W3MoS8 (Imm2), V_W^{×} (site 1 of 2), 24-atom cell, from the pure elements | PET-OMat-S+D3(BJ) (machine-learned potential) | defect formation enthalpy ΔHf: 6.4 eV
Cs2TiPCl (P-6m2), As_P, 1 in 7 | r2SCAN | average DOS within approximately ±0.4 eV of the Fermi level: 0.468 states/eV per atom | degree of spin polarisation around EF: 77.46 % | total magnetic moment per cell: 13.3 Bohr magnetons | largest single-site spin moment (m_max): 1.385 Bohr magnetons
SnSi2Ge3 (P3m1) | SevenNet-l3i5 (machine-learned potential) (remark: without LO-TO splitting) | ω_max(Γ): 333 cm^-1
C15 Laves phase BaRh2, La_Ba, 1 in 8 | r2SCAN | average DOS within approximately ±0.4 eV of the Fermi level: 0.970 states/eV per atom
PdAuSn8(010) surface (C222), 11.5 Å film | revPBE | E_vac − EF: 3.9 eV
NbN (I41md) | PBE | cell parameter a: 2.912 angstrom | lattice parameter c: 10.34 angstrom
TiSnSe4, Sb_Sn in a sheet, 16.7% Sb | r2SCAN | E_vac − EF: 5.9 eV
CdHgGa2Al2Te8 (C2) | HSE06+D3(BJ) | theoretical band-gap energy: 1.9 eV
Sb2S3 (Pnma) | PBE+D3(BJ) | cell parameter a: 11.18 angstrom | unit-cell edge length b: 3.846 angstrom | lattice parameter c: 10.93 angstrom | ρ_calc: 4.804 g/cm³ | average distance from each atom to its closest neighbor: 2.544 angstrom | average spacing between adjacent layers: 5.589 angstrom [experimental value: a = 11.284, b = 3.822, c = 11.203 Å (diffraction, on the paper's own axes), density = 4.63 g/cm³ (stibnite, calculated from X-ray cell)]
Na2Au (I4/mcm), (101) surface, 6.5 Å film | LDA | surface energy σ: 0.5 J m-2
YAlO3(11-20) surface (R-3c), 8.0 Å film | r2SCAN | ionization potential: 6.7 eV
ZrTiNb2N4 (C2/m) | PBE | average DOS within approximately ±0.2 eV of the Fermi level: 0.345 states/eV per atom
SnSiO4(010) surface (Cmmm), 12.9 Å film | HSE06@PBE | ionization potential: 8.6 eV
ZrMo2N3(010) surface (Cmc21), 15.0 Å film | PBEsol | E_vac − EF: 4.1 eV
Sr3CaPb12 (Im-3m) | r2SCAN | volume per atom: 31 Å³/atom
CoNi2Si6(11-20) surface (P-3m1), 3.8 Å film | PBE | E_vac − EF: 4.6 eV
SrCaPCl(110) surface (P4/mmm), 15.2 Å film | r2SCAN | average distance from each atom to its closest neighbor: 2.879 angstrom | separation of the film's two opposite outermost atomic planes: 12.49 angstrom | minimum atomic pair distance r_min: 2.877 angstrom
CsKBa4As2Br4 (Imm2) | RPBE+D3 (remark: doubtful: it includes the strain energy of another functional's geometry) | enthalpy of mixing ΔH_mix from the P-6m2 end members CsBa2AsBr2 and KBa2AsBr2: 2.473 meV per atom
HfPtSi (F-43m), V_Si^{×}, 24-atom cell, from the pure elements | PBE | defect formation enthalpy ΔHf: 3.4 eV
alpha-SnO (P4/nmm), sheet, 2 layers | MS2 | theoretical minimum vertical band gap: 2.252 eV [experimental value: bulk SnO (P4/nmm): smallest direct gap = 2.27 eV]
MgHg2 (I4/mmm), (110) surface, 11.1 Å film | PET-OMat-S (machine-learned potential) | surface energy σ: 0.2 J m-2
Cs3HBr2 (P-6m2) | PBE | volume per atom: 45 Å³/atom
C49 TiSi2(001) surface (Cmcm), 3.6 Å film | PBEsol | E_vac − EF: 4.2 eV [experimental value: TiSi2 (Fddd): work function = 3.95 eV]
Ag4SO (P-43m) | MACE-MPA-0 (machine-learned potential) | bulk modulus K: 54 GPa
InAl2Sb3(11-20) surface (P3m1), 6.6 Å film | LDA (remark: doubtful) | E_vac − EF: 5.0 eV
ZrPtS2Se2 (P-3m1), Sb_Se (next to 3 Zr), 1 in 16 | LDA | average DOS within approximately ±0.4 eV of the Fermi level: 0.196 states/eV per atom
TaNbC (P3m1), neutral Ta-on-Nb antisite, 27-atom cell | r2SCAN | average displacement of first-nearest-neighbor atoms away from the defect site: -0.009 angstrom | maximum host-atom displacement: 0.009 angstrom
B2 MgAu (Pm-3m) | PBEsol | bulk modulus K: 94 GPa
tetragonal Sr2NiMoO6(100) surface, 11.1 Å film | PBE (remark: not the ground state) | largest single-site spin moment (m_max): 1.469 Bohr magnetons
IrRh5, slab model of the (100) surface, about 13 Å thick ({111} on the underlying cubic axes), with Pt for the outermost Rh | PBEsol | E_vac − EF: 5.7 eV
MgTiO3 (C2/m), V_Ti^{×}, 30-atom cell, from the pure elements | BLYP (remark: doubtful: it includes the strain energy of another functional's geometry) | defect formation enthalpy ΔHf: 14.3 eV
FeCoO4 (P2/m), two-dimensional (2D) nanosheet, 2 layers | optB88-vdW | cleaving energy: 0.5 J m-2